Benchmark for Tm2Cu(SO4)2(TeO3)2 (P-1)

Volume
- calculated, r²SCAN+U: 13.01 Å³/atom
- calculated, r²SCAN: 12.99 Å³/atom
- measured: 13.17 Å³/atom (298 K, diffraction)